crystal, symmetry, system, method, remark, result, lab value
rhombohedral Ba₄RhAg₃, "R-3m, #166", -, PBEsol, -, DOS near EF (about ±0.2 eV) 0.555 states/eV per atom; polycrystalline shear modulus in the Voigt-Reuss-Hill approximation 11.40 GPa; VRH-averaged elastic modulus E 30.63 GPa; elastic stiffness constant C11 45.38 GPa; elastic stiffness constant C12 28.74 GPa; elastic stiffness constant C13 22.01 GPa, -
orthorhombic Sc₂Ni₂Zn, "Immm, #71", -2.25% biaxial strain parallel to (010), PBEsol, -, DOS near EF (about ±0.2 eV) 0.660 states/eV per atom; energy relative to the unstrained structure 10.13 meV atom⁻¹; mean in-plane stress σ∥ (positive = tensile) -4.550 GPa, -
tetragonal Ba₂PdF₆, "I4/mmm, #139", -, r2SCAN, "doubtful: a missing or small moment may come from starting with too little spin, or none", DOS near EF (about ±0.2 eV) 0.159 states/eV per atom, -
tetragonal NiPd₂Fe, "P4/mmm, #123", -, PBEsol, -, DOS near EF (about ±0.2 eV) 0.839 states/eV per atom; spin polarization P close to the Fermi level -64.34 %; polycrystalline shear modulus in the Voigt-Reuss-Hill approximation 87.42 GPa; VRH-averaged elastic modulus E 229.4 GPa; elastic stiffness constant C11 284.1 GPa; elastic stiffness constant C12 160.2 GPa, -
LaNiPd3In, R3m, -, r2SCAN, -, DOS near EF (about ±0.2 eV) 0.433 states/eV per atom, -
orthorhombic monogermane, "Cmcm, #63", -, LDA, -, DOS near EF (about ±0.2 eV) 0.126 states/eV per atom; ΔE relative to P212121 133.9 meV atom⁻¹, -
PbCoS2, P4/nmm, on the lattice of BaCoS2, r2SCAN, -, DOS near EF (about ±0.2 eV) 0.775 states/eV per atom, -
hexagonal SrAuAs, "P-6m2, #187", +1.2% biaxial strain parallel to (0001), r2SCAN, -, DOS near EF (about ±0.2 eV) 0.168 states/eV per atom; ⟨vF⟩ 3.783 10⁵ m/s; energy relative to the unstrained structure 3.894 meV atom⁻¹; mean in-plane stress σ∥ (positive = tensile) 2.090 GPa, -
tetragonal TiPt₂Al, "P4/mmm, #123", -, HSE06, -, DOS near EF (about ±0.2 eV) 0.349 states/eV per atom; ⟨vF⟩ 5.460 10⁵ m/s; Poisson's ratio νH in the Hill approximation 0.317; longitudinal acoustic velocity (polycrystalline average) 5.005 km s⁻¹; polycrystalline transverse sound velocity 2.590 km s⁻¹; Debye temperature (elastic) 352.9 K, -
cubic Co₇Al, "Fm-3m, #225", -, v2-sregTM, -, DOS near EF (about ±0.2 eV) 0.661 states/eV per atom; spin polarization P close to the Fermi level -40.16 %; largest on-site spin moment 1.623 μB, -
trigonal Ru₇Rh₂Ni, "P3m1, #156", -, r2SCAN, -, DOS near EF (about ±0.2 eV) 0.946 states/eV per atom, -
fcc Fe, Fm-3m, -, PBEsol, -, DOS near EF (about ±0.2 eV) 1.640 states/eV per atom; ⟨vF⟩ 3.729 10⁵ m/s; spin polarization P close to the Fermi level -8.89 %; largest on-site spin moment 0.446 μB, "ordered moment 0.7 μB (γ (fcc), for Fe, approximate, metastable γ-Fe at low temperature)"
rhombohedral ordered In₀.₅Ga₀.₅Se₀.₂₅Te₀.₇₅, "R3m, #160", -, PBEsol, -, DOS near EF (about ±0.2 eV) 0.368 states/eV per atom, -
tetragonal Hf₂Sn, "I4/mcm, #140", -, HSE06, doubtful, DOS near EF (about ±0.2 eV) 0.209 states/eV per atom, -
SrIr2B2, Fddd, +3% biaxial strain in the (001) plane, LDA, -, DOS near EF (about ±0.2 eV) 0.226 states/eV per atom, -
tetragonal Co₄Cu₃, "I4/mmm, #139", cell parameters taken from Co₄Pt₃, PBEsol, -, DOS near EF (about ±0.2 eV) 0.877 states/eV per atom; spin polarization P close to the Fermi level -60.16 %; polycrystalline shear modulus in the Voigt-Reuss-Hill approximation 48.87 GPa; VRH-averaged elastic modulus E 122.4 GPa; elastic stiffness constant C11 150.3 GPa; elastic stiffness constant C12 27.44 GPa, -
tetragonal Ba₂LaSbO₆, "P4/mmm, #123", cell parameters taken from Ba₂TlSbO₆, r2SCAN, -, DOS near EF (about ±0.2 eV) 0.162 states/eV per atom, -
rhombohedral GaCoF₆, "R-3, #148", at a pressure of 2.5 GPa, PBEsol, -, DOS near EF (about ±0.2 eV) 0.740 states/eV per atom; spin polarization P close to the Fermi level -100 %; largest on-site spin moment 3.112 μB, -
tetragonal UAu₂Si₂, "P4/nmm, #129", -, r2SCAN, not the ground state, DOS near EF (about ±0.2 eV) 0.817 states/eV per atom; spin polarization P close to the Fermi level 66.41 %; largest on-site spin moment 2.559 μB, "UAu2Si2 (tetragonal ThCr2Si2 type, I4/mmm): ordered moment 0.9 μB (single crystal, for U, 2 K, single-crystal neutron diffraction with bulk magnetization)"
tetragonal TiTaNiCu₂, "P4/nmm, #129", -, PBEsol, doubtful, DOS near EF (about ±0.2 eV) 0.504 states/eV per atom, -
Sr2PtCu, P63/mmc, -, r2SCAN, -, DOS near EF (about ±0.2 eV) 0.666 states/eV per atom, -
cubic ZrPdAuTl, "F-43m, #216", -, TM, -, DOS near EF (about ±0.2 eV) 0.415 states/eV per atom; ⟨vF⟩ 6.011 10⁵ m/s, -
monoclinic Ir₄Zn₃In₃, "P2/m, #10", cell parameters taken from Ir₄In₃Pb₃, PBEsol, -, DOS near EF (about ±0.2 eV) 0.506 states/eV per atom, -
tetragonal Au₄Ge, "I4/m, #87", cell parameters taken from Au₄Sn, PBEsol, -, DOS near EF (about ±0.2 eV) 0.348 states/eV per atom, -
Zr3PtNiZnAl3, P-6, -, HISS, -, DOS near EF (about ±0.2 eV) 0.317 states/eV per atom, -
NbIr2, Fd-3m, -, HSE06, -, DOS near EF (about ±0.2 eV) 1.115 states/eV per atom, -
W3Ru4Ti, I4/mmm, -, PBEsol, -, DOS near EF (about ±0.2 eV) 0.846 states/eV per atom; polycrystalline shear modulus in the Voigt-Reuss-Hill approximation 93.09 GPa; VRH-averaged elastic modulus E 252.9 GPa; elastic stiffness constant C11 382.3 GPa; elastic stiffness constant C12 231.6 GPa; elastic stiffness constant C13 263.9 GPa, -
tetragonal YPd₅Se, "P4/mmm, #123", -, r2SCAN, -, DOS near EF (about ±0.2 eV) 0.470 states/eV per atom, -
A15 vanadium-gallium, -, spin polarisation off, PBEsol, -, DOS near EF (about ±0.2 eV) 1.829 states/eV per atom; ΔE with respect to the FM-initialized state 0.00 meV per V atom, -
CoPtAuAgSn4, Cm, -, HSE06, -, DOS near EF (about ±0.2 eV) 0.369 states/eV per atom, -
tetragonal Sc₅Pt₄Sn, "P4/mmm, #123", -, vdW-DF-cx, -, DOS near EF (about ±0.2 eV) 0.643 states/eV per atom, -
tetragonal ZrNbSi₂Sb₂, "P4mm, #99", -, WC, -, DOS near EF (about ±0.2 eV) 0.279 states/eV per atom, -